Calculated properties

MgLu₂Ta in Fm-3m, No. 225; r²SCAN+rVV10; mean density of states in a window of roughly ±0.2 eV centred on E_F: 2.260 states/eV per atom; avg. Fermi velocity v_F: 1.854 10⁵ m/s
LiAlO₂ in P4₁2₁2, No. 92, biaxial ε_∥ = +0.5%, (001) plane; DFT (PBE); calculated band gap E_g: 4.76 eV
alpha-Ta₂C, biaxial ε_∥ = -1%, (0001) plane; DFT (PBEsol); strain energy: 5.163 meV/atom; ⟨σ_∥⟩ (tension positive): -5.953 GPa
PbCaZr2O6 in P4/mmm; DFT (PBE) (remark: without LO-TO splitting); highest Γ-point phonon frequency: 758 cm⁻¹
NbW2MoS8 in P3m1, -0.5% biaxial strain in the (0001) plane; rev-vdW-DF2; cell volume per atom: 18.1 Å³/atom
Au₂ClI in Amm2, No. 38; DFT (r2SCAN); mean density of states in a window of roughly ±0.2 eV centred on E_F: 0.124 states/eV per atom
Pb₂TiSnO₆ in Pmm2, No. 25; DFT (PBE); calculated band gap E_g: 1.89 eV
WMo₃S₈ in Imm2, No. 44, strained +3.6% in shear between [100] and [001]; GFN1-xTB (tight binding) (remark: doubtful: it relaxed to a cell whose proportions differ from the given one's by over 8%); calculated lowest direct bandgap: 1.253 eV
CaF2 in Fm-3m, +1% biaxial strain in the (001) plane; HSE06@PBE; calculated lowest direct bandgap: 9.319 eV; vs experiment: unstrained CaF2 (fluorite, Fm-3m): smallest direct gap 11.7 eV (single crystal, Γ15-Γ1 interband transition, above exciton peak, reflection spectra)
MnFePd₃Ni₃ in Amm2, No. 38; PET-OMat-S (machine-learned potential); K_0: 158 GPa
MnFe₂Pt₄Ni₅ in Pmm2, No. 25; SevenNet-l3i5 (machine-learned potential); K_0: 176 GPa
Ga₃AlO₆ in R3, No. 146, biaxial ε_∥ = -1.5%, (0001) plane; DFT (PBE); relative change in the (0001) interplanar spacing: 0.993 %
MgZnO₂ in P-6m2, No. 187, biaxial ε_∥ = -1.5%, (10-10) plane; HSE06@PBE; calculated band gap E_g: 2.99 eV; vs experiment: MgZnO2 (alloy, P63mc): band gap 4.5 eV (film)
chalcopyrite ZnGeAs2 in I-42d; DFT (PBEsol); cell volume per atom: 22.4 Å³/atom; vs experiment: volume 22.40 Å³/atom (diffraction)
GeSiC₂ in P-4m2, No. 115; DFT-LDA; calculated lowest direct bandgap: 1.817 eV
TaW₂Mo₂C₅ in P3m1, No. 156, P3m1 ordered phase, 20% dissimilar pairs; PET-OMat-S (machine-learned potential); cell volume per atom: 10.7 Å³/atom
MoSSe in P-6m2, No. 187, uniaxially strained by -0.5% along [0001]; DFT-LDA; cell volume per atom: 18.1 Å³/atom
BiTeBr in Pnma; HSE06@PBE; calculated band gap E_g: 1.77 eV; vs experiment: BiTeBr (P3m1): band gap 0.62 eV
WAl₅ in P6₃22, No. 182; DFT (PBEsol); cell volume per atom: 15.1 Å³/atom
Te-I, biaxial ε_∥ = -1.6%, (0001) plane; PBE+D3; minimum optical phonon frequency ω_min at the Γ point (imaginary modes negative): 62.23 cm⁻¹
t-HfO₂, uniaxial strain ∥ [001]: +2%, transverse dimensions constant; DFT (PBEsol) (remark: without LO-TO splitting); highest Γ-point phonon frequency: 664 cm⁻¹; vs experiment: unstrained HfO2 (P21/c): highest zone-centre phonon 773 cm⁻¹ (Raman scattering)
Sr₂NiMoO₆ in I4/m, No. 87, uniaxially strained by +2% along [100]; DFT (PBEsol); highest spin moment of any atom: 1.546 μB; vs experiment: unstrained Sr2NiMoO6 (I4/m): ordered moment 1.92 μB (for Ni, 2 K, neutron powder diffraction)
YSi₂TaO₈ in I-4, No. 82; MACE-MPA-0 (machine-learned potential); formation energy per atom: -3.05 eV atom⁻¹
Ni3Sn2Bi2 in Cm, at 6 GPa; DFT (PBEsol); cell volume per atom: 18.0 Å³/atom